Computed values

1. tetragonal KSrNbTcO6 [P4mm, no. 99]: r2SCAN computed band gap Eg 0.00 eV
2. BaSrNH [R3m]: r2SCANh formation enthalpy -0.70 eV per atom
3. orthorhombic EuPdIn [Pnma, no. 62]: PBE computed band gap Eg 0.00 eV [measured: band gap 0 eV (metallic, no gap)]
4. YOI [P4/nmm]: G0W0 with spin-orbit coupling computed band gap Eg 5.17 eV
5. tetragonal Rb3Ni4F12 [P4/mmm, no. 123]: r2SCAN theoretical density 4.68 g/cm^3, energy above the lowest-energy combination of other phases 56 meV atom⁻¹, cohesive energy 4.10 eV per atom, total density of states (TDOS) at EF 0.88 per eV per atom
6. triclinic Co3ReO6 [P-1, no. 2]: r2SCAN+U atomic volume 11.0 A^3/atom
7. chalcopyrite MgSiAs2: r2SCAN computed direct band gap 1.53 eV [measured: band gap 1.83 eV]
8. RbCoO2 [Cmcm]: r2SCAN+rVV10 magnetization M 0.00 μ_B/atom
9. tetragonal Zn3As2 [P-4m2, no. 115], no spin: HSE06 theoretical density 5.63 g/cm^3 [measured: Zn3As2 (phase not stated): density 5.528 g/cm³ (298 K)]
10. monoclinic CoRuSb4 [C2/m, no. 12]: r2SCAN formation enthalpy -0.18 eV per atom
11. KNaO [Fddd]: r2SCANh atomic volume 17.6 A^3/atom
12. monoclinic CdSiO3 [C2/c, no. 15]: r2SCAN atomic volume 12.2 A^3/atom [measured: CdSiO3 (P21/c): volume 12.62 Å³/atom (293 K, diffraction)]